Formula	Space group	Case	experiment	Functional	Remark	Result
LaSe2	P21/c	-	LaSe2 (P21/c): band gap = 1.06 eV (film, optical transmission)	r²SCANh	-	calculated width of the largest electronic gap close to E$_{F}$ 0.972 eV; calculated ε(lowest unoccupied) − ε(highest occupied) 0.972 eV
ferroelectric LiTaO$_{3}$	R3c, #161	-	band gap = 4.7 eV	r²SCAN0	-	calculated width of the largest electronic gap close to E$_{F}$ 6.452 eV; calculated ε(lowest unoccupied) − ε(highest occupied) 6.452 eV
LaCrO3	R-3c	-	LaCrO3 (orthorhombic, Pnma): optical gap = 3.4 eV (optical measurement)	DFT-PBEsol	-	calculated width of the largest electronic gap close to E$_{F}$ 1.330 eV; calculated ε(lowest unoccupied) − ε(highest occupied) 1.330 eV
Cd2HgSe3	P21	-	-	DFT-r2SCAN	-	calculated width of the largest electronic gap close to E$_{F}$ 0.458 eV; calculated ε(lowest unoccupied) − ε(highest occupied) 0.458 eV
vacancy-ordered double perovskite Rb$_{2}$ZrCl$_{6}$	-	Cl$_\text{i}$ (q = 0), simulation box of 36 atoms	-	DFT-HSE06	-	calculated width of the largest electronic gap close to E$_{F}$ 2.683 eV; calculated ε(lowest unoccupied) − ε(highest occupied) 1.531 eV; total magnetic moment per cell 1 μ_B; largest local magnetic moment (spin contribution) 0.435 μ_B
reidite (ZrSiO$_{4}$)	I4$_{1}$/a, #88	Pt$_\text{Si}$, site fraction 1/8	undoped ZrSiO4 (I41/amd): band gap = 7.1 eV (estimate from synchrotron-excited luminescence spectra)	DFT-r2SCAN	-	calculated width of the largest electronic gap close to E$_{F}$ 1.991 eV; calculated ε(lowest unoccupied) − ε(highest occupied) 1.991 eV
rutile SnO2	P42/mnm	-	band gap = 3.5 eV (n-type electrode)	evGW0@r²SCAN	-	calculated width of the largest electronic gap close to E$_{F}$ 3.243 eV; calculated ε(lowest unoccupied) − ε(highest occupied) 3.243 eV
cubic NaBaIrH$_{6}$	F$\bar{4}$3m, #216	Na$_\text{Ir}$ (q = 0), simulation box of 72 atoms	-	DFT-r2SCAN	-	calculated width of the largest electronic gap close to E$_{F}$ 2.795 eV; calculated ε(lowest unoccupied) − ε(highest occupied) 0.243 eV
monoclinic V$_{2}$O$_{5}$	Cc, #9	H$_\text{i}$ (q = 0), simulation box of 28 atoms	undoped V2O5 (Pmmn): band gap = 2.17 eV	TASK	-	calculated width of the largest electronic gap close to E$_{F}$ 1.803 eV; calculated ε(lowest unoccupied) − ε(highest occupied) 0.033 eV
orthorhombic KAgCO$_{3}$	Pcca, #54	Vac$_\text{C}$ (q = 0), simulation box of 24 atoms	-	EV93	doubtful	calculated width of the largest electronic gap close to E$_{F}$ 0.923 eV
monoclinic ordered CdS$_{0.4}$Se$_{0.2}$Te$_{0.4}$	Cm, #8	Se$_\text{S}$ (q = 0) (site 1 of 2), simulation box of 30 atoms	-	DFT-r2SCAN	-	calculated width of the largest electronic gap close to E$_{F}$ 0.927 eV; calculated ε(lowest unoccupied) − ε(highest occupied) 0.927 eV
InAl4P3Sb2	Cm	C substituting for P (site 3 of 3), 1 in 9	-	DFT-HSE06	-	calculated width of the largest electronic gap close to E$_{F}$ 0.914 eV; calculated ε(lowest unoccupied) − ε(highest occupied) 0.000 eV
monoclinic NaYPO$_{4}$F	C2/m, #12	Sc$_\text{Y}$, site fraction 1/4	-	DD-RSH-CAM	-	calculated width of the largest electronic gap close to E$_{F}$ 9.794 eV; calculated ε(lowest unoccupied) − ε(highest occupied) 9.794 eV
monoclinic Ti$_{5}$Pt$_{4}$NiGe$_{5}$	Cm, #8	O$_\text{i}$ (q = 0), simulation box of 45 atoms	-	DFT-HSE06	-	calculated width of the largest electronic gap close to E$_{F}$ 0.994 eV; calculated ε(lowest unoccupied) − ε(highest occupied) 0.994 eV
monoclinic BaSe$_{3}$	Pc, #7	Bi$_\text{Se}$ (site 3 of 3), site fraction 1/24	undoped BaSe3 (P-421m): band gap = 1.6 eV (powder, optical absorption edge)	DFT (LDA)	-	calculated width of the largest electronic gap close to E$_{F}$ 0.295 eV; calculated ε(lowest unoccupied) − ε(highest occupied) 0.000 eV
tetragonal ordered Ge$_{0.25}$Si$_{0.75}$	P$\bar{4}$m2, #115	-	-	GFN1-xTB (tight binding)	-	calculated width of the largest electronic gap close to E$_{F}$ 0.310 eV; calculated ε(lowest unoccupied) − ε(highest occupied) 0.310 eV
CaGe2O5	Pbam	P substituting for O (site 4 of 4), 1 in 20	-	PBEsol0	-	calculated width of the largest electronic gap close to E$_{F}$ 2.417 eV; calculated ε(lowest unoccupied) − ε(highest occupied) 2.417 eV; total magnetic moment per cell 1 μ_B; largest local magnetic moment (spin contribution) 0.421 μ_B
CsIn5S8	C2/m	neutral S vacancy (site 2 of 4), 28-atom cell	-	DFT (LDA)	-	calculated width of the largest electronic gap close to E$_{F}$ 0.821 eV; calculated ε(lowest unoccupied) − ε(highest occupied) 0.821 eV
orthorhombic Cs$_{2}$ZrSe$_{3}$	Cmcm, #63	O$_\text{i}$ (q = 0), simulation box of 24 atoms	-	DFT-HSE06	-	calculated width of the largest electronic gap close to E$_{F}$ 2.346 eV; calculated ε(lowest unoccupied) − ε(highest occupied) 2.346 eV
chalcopyrite CuAlS$_{2}$	-	Fe$_\text{Al}$, site fraction 1/8	undoped CuAlS2 (I-42d): band gap = 3.5 eV (optical absorption and thermoreflectance)	TM	-	calculated width of the largest electronic gap close to E$_{F}$ 0.830 eV; calculated ε(lowest unoccupied) − ε(highest occupied) 0.294 eV
CdSnGeO5	C2/c	neutral O vacancy (site 1 of 3), 32-atom cell	-	BEEF-vdW	-	calculated width of the largest electronic gap close to E$_{F}$ 1.577 eV; calculated ε(lowest unoccupied) − ε(highest occupied) 1.577 eV
BaUSi2O8	Cmcm	Sb substituting for Si, 1 in 4	-	DFT-HSE06	doubtful	calculated width of the largest electronic gap close to E$_{F}$ 1.765 eV
K2VCl3F	Immm	S substituting for Cl (next to 1 V), 1 in 15	-	DFT-HSE06	not the ground state	calculated width of the largest electronic gap close to E$_{F}$ 2.038 eV; calculated ε(lowest unoccupied) − ε(highest occupied) 2.038 eV; total magnetic moment per cell 14 μ_B; largest local magnetic moment (spin contribution) 2.395 μ_B
rhombohedral K$_{2}$TlGaF$_{6}$	R$\bar{3}$, #148	S$_\text{F}$, site fraction 1/18	-	B1WC	-	calculated width of the largest electronic gap close to E$_{F}$ 3.237 eV; calculated ε(lowest unoccupied) − ε(highest occupied) 1.568 eV; total magnetic moment per cell 1 μ_B; largest local magnetic moment (spin contribution) 0.410 μ_B
wurtzite MgSe	-	Pt$_\text{Mg}$, site fraction 1/24	undoped MgSe (zinc blende, F-43m): band gap = 4.05 eV (300 K)	DFT-HSE06	-	calculated width of the largest electronic gap close to E$_{F}$ 1.469 eV; calculated ε(lowest unoccupied) − ε(highest occupied) 1.469 eV; total magnetic moment per cell 2 μ_B; largest local magnetic moment (spin contribution) 1.003 μ_B
tetragonal Li$_{2}$CuAsS$_{4}$	I$\bar{4}$2m, #121	Cl$_\text{S}$, site fraction 1/20	-	LDA+U	doubtful	calculated width of the largest electronic gap close to E$_{F}$ 0.589 eV
tetragonal ordered Mg$_{0.5}$Cd$_{0.25}$Zn$_{0.25}$O	I$\bar{4}$2m, #121	Ag$_\text{Cd}$, site fraction 1/8	-	DFT-HSE06	-	calculated width of the largest electronic gap close to E$_{F}$ 1.667 eV; total magnetic moment per cell 1 μ_B; largest local magnetic moment (spin contribution) 0.347 μ_B
tetragonal NaBe$_{4}$As$_{3}$	P4/mmm, #123	-	-	DFT-HSE06	-	calculated width of the largest electronic gap close to E$_{F}$ 0.738 eV; calculated ε(lowest unoccupied) − ε(highest occupied) 0.738 eV
MgAl$_{2}$O$_{4}$ spinel	-	Se$_\text{O}$, with 3.12% selenium	-	r²SCAN+D3(BJ)+SOC	-	calculated width of the largest electronic gap close to E$_{F}$ 4.589 eV; calculated ε(lowest unoccupied) − ε(highest occupied) 4.589 eV
trigonal TiSn$_{3}$S$_{8}$	P$\bar{3}$m1, #164	-	-	DSH	-	calculated width of the largest electronic gap close to E$_{F}$ 1.666 eV; calculated ε(lowest unoccupied) − ε(highest occupied) 1.666 eV
rhombohedral RbSbTe$_{2}$	R$\bar{3}$m, #166	Br$_\text{Te}$, site fraction 1/14	-	TASK	-	calculated width of the largest electronic gap close to E$_{F}$ 1.247 eV; calculated ε(lowest unoccupied) − ε(highest occupied) 0.000 eV
monoclinic Hg$_{2}$TeBr$_{3}$	P2$_{1}$/c, #14	Vac$_\text{Te}$ (q = 0), simulation box of 24 atoms	undoped Hg2TeBr3 (P21/c): band gap = 2.03 eV (optical absorption edge)	r²SCAN+D3(BJ)	-	calculated width of the largest electronic gap close to E$_{F}$ 1.945 eV; calculated ε(lowest unoccupied) − ε(highest occupied) 1.945 eV